Simulation summary

Task: estimate the DFT (PBEsol) result for a (010)-oriented slab of Ca1 O3 Zr1 (thickness: approx. 10 Å, indexing: ordered cell, substitution: Sr for outermost Ca).
Answer: mean distance to the nearest neighbour 2.116 Å, height between the outermost atoms 9.696 Å and distance from a replaced site to the nearest atom of the rest of the film 2.220 Å

Task: estimate the AM05 result for the Pt_Cu defect in cubic Au1 Cu1 Si1 (F-43m, cubic) (substitution level 1/8).
Answer: density of states within about 0.4 eV of the Fermi level 0.372 states/eV per atom

Q: What does hybrid DFT (HSE06) give for the (100) surface of ScNbSi (P4/nmm) (3.8 Å film)?
A: The density of states within about 0.2 eV of the Fermi level is 0.684 states/eV per atom.

Task: estimate the MACE-MPA-0 (machine-learned potential) result for the Cl_O defect in rhombohedral Mg1 O6 Rh1 Sr2 (R-3, rhombohedral) (substitution level 1/18) (remark: not the ground state).
Answer: substitution energy 0.62 eV

Task: estimate the DFT (r2SCAN) result for Ag substituting for Zn in Ba3Au2Zn2P4 (P-3m1) (1 in 8).
Answer: substitution energy 0.38 eV

Q: What does DFT (LDA) give for trigonal Be1 Se1 (P-3m1, trigonal)?
A: The calculated widest gap near the Fermi level is 2.796 eV and the calculated gap between filled and empty levels is 2.796 eV.
Measurements on Be1 Se1 (F-43m) find a band gap of 4.0 eV.

Task: estimate the PET-OMAD-S (machine-learned potential) result for tetragonal In1 La2 Zn2 (P4/mbm, tetragonal).
Answer: shear modulus (Hill average) 24.82 GPa, Young's modulus (Hill average) 65.11 GPa, elastic constant C11 90.44 GPa, elastic constant C12 30.89 GPa, elastic constant C13 47.77 GPa and elastic constant C33 85.66 GPa

Q: What does hybrid DFT (HSE06) give for the Li_Pd defect in tetragonal Pd1 Rh1 Y2 (P4/mmm, tetragonal) (substitution level 1/8)?
A: The substitution energy is 1.97 eV.

Task: estimate the hybrid DFT (HSE06) result for a (110) film of Au5CuBi4 (about 12 Å thick).
Answer: density of states within about 0.2 eV of the Fermi level 0.423 states/eV per atom

Q: What does hybrid DFT (HSE06) give for a (110) film of Zr4NbPd3 (about 7 Å thick, with Ag for the outermost Pd)?
A: The calculated band gap is 0.00 eV.

Task: estimate the DFT (r2SCAN) result for a (110)-oriented slab of ordered Rb0.2K0.8F (parent-cubic {321} orientation, thickness of about 11 Å, with replacement of the outermost potassium by cesium).
Answer: electron affinity 0.39 eV

Q: What does PET-OMAD-S (machine-learned potential) give for rhombohedral Al2 Cu3 Pt2 (R3m, rhombohedral)?
A: The bulk modulus is 160 GPa.

Task: estimate the r2SCAN+rVV10 result for monoclinic Cl3 Cr1 Rb1 (C2/c, monoclinic) (remark: not the ground state).
Answer: calculated widest gap near the Fermi level 1.099 eV and calculated gap between filled and empty levels 1.099 eV

Q: What does DFT (PBEsol) give for cubic Ni1 Ru1 Y2 (Fm-3m, cubic)?
A: The volume is 18.8 Å³ per atom.

Q: What does SevenNet-0 (machine-learned potential) give for the Pd_Ta⁰ defect in tetragonal Pd9 Ta1 Zn2 (P4/mmm, tetragonal) (48-atom supercell, referenced to the pure elements)?
A: The formation energy is 1.67 eV.

Task: estimate the HSE06+D3(BJ) result for the Te_Se defect (site 5 of 5) in monoclinic Pt3 S3 Se5 Ti1 (Cm, monoclinic) (substitution level 1/10).
Answer: calculated gap between filled and empty levels 0.101 eV

Q: What does hybrid DFT (HSE06) give for the (101) tetragonal Mo3 Ta2 V1 surface (P4/mmm, tetragonal) (6.0-Å-thick slab)?
A: The work function is 3.73 eV.

Task: estimate the MS-B86bl result for the (001) surface of Ag2Te3 (Immm) (5.0 Å film).
Answer: density of states within about 0.2 eV of the Fermi level 0.818 states/eV per atom

Task: estimate the DFT (r2SCAN) result for monoclinic ordered SnPtS0.5Se3.5 (Cm, monoclinic).
Answer: calculated smallest direct gap 0.842 eV

Q: What does DFT (r2SCAN) give for the Va_Cu⁰ defect in cubic Cu1 Rh1 V6 (Pm-3, cubic) (32-atom supercell)?
A: The mean outward shift of the defect site's first shell of neighbours is -0.009 Å and the largest shift of a host atom is 0.010 Å.

Q: What does DFT (PBEsol) give for monoclinic ordered Si0.375Ge0.625 (Cm, monoclinic)?
A: The volume is 21.6 Å³ per atom.

Task: estimate the r2SCAN+SOC result for the (100) orthorhombic B1 Pt2 Rh1 surface (Pmmn, orthorhombic) (6.9-Å-thick slab).
Answer: calculated band gap 0.00 eV

Task: estimate the v2-sregTM result for a neutral Ga interstitial in GaB4P5 (R3m) (40-atom cell) (remark: doubtful: the average over energy may be far from the value at the Fermi level itself, and can even change the other way).
Answer: density of states within about 0.4 eV of the Fermi level 0.076 states/eV per atom

Q: What does r2SCAN+rVV10+SOC give for the Bi_Sc defect (next to 3 Ge, 10 Sc and 2 Te) in hexagonal Ge3 Sc10 Te3 (P-62m, hexagonal) (substitution level 1/20)?
A: The density of states within about 0.4 eV of the Fermi level is 0.749 states/eV per atom.

Task: estimate the DFT (PBEsol) result for trigonal ordered K1.5Na1.5Bi (P3m1, trigonal).
Answer: calculated band gap 0.00 eV

Task: estimate the HSE12 result for orthorhombic AgCNS.
Answer: calculated widest gap near the Fermi level 3.826 eV and calculated gap between filled and empty levels 3.826 eV
In experiments on AgCNS (C2/c), the band gap is 3.4 eV (powder, nanostructure, diffuse reflectance).

Task: estimate the HISS result for Mn substituting for Cu in CuI2O6 (P21) (1 in 4).
Answer: calculated gap between filled and empty levels 3.212 eV, net spin moment of the cell 8 μB and largest spin moment on one atom 4.395 μB

Task: estimate the hybrid DFT (HSE06) result for the Va_Br⁰ defect in tetragonal Br4 I2 Pd1 Rb2 (I4/mmm, tetragonal) (36-atom supercell, referenced to the pure elements) (remark: doubtful: it includes the strain energy of another functional's geometry).
Answer: formation energy 1.43 eV

Q: What does DFT (PBEsol) give for the Hf_Nb defect (next to 1 As and 5 P) in monoclinic ordered NbAs0.5P0.5 (Pc, monoclinic) (substitution level 1/16) (remark: doubtful)?
A: The substitution energy is -0.11 eV.

Task: estimate the DFT (LDA) result for the La_Y defect (next to 6 S) in trigonal S2 Se1 Y3 (P-3m1, trigonal) (substitution level 1/12).
Answer: substitution energy -0.07 eV

Q: What does hybrid DFT (HSE06) give for monoclinic Co4 Mn2 Pd1 Pt2 (C2/m, monoclinic)?
A: The density of states within about 0.4 eV of the Fermi level is 0.318 states/eV per atom, the spin polarisation near the Fermi level is -35.29 % and the largest spin moment on one atom is 3.988 μB.

Q: What does DFT (r2SCAN) give for the Ni_Al defect in alpha-Ti3AlC2 (substitution level 1/8)?
A: The lattice constant a is 3.062 Å, the lattice constant c is 18.59 Å, the mean distance from the doped site to its 12 nearest neighbours is 2.954 Å and the change in volume per atom is -0.705 %.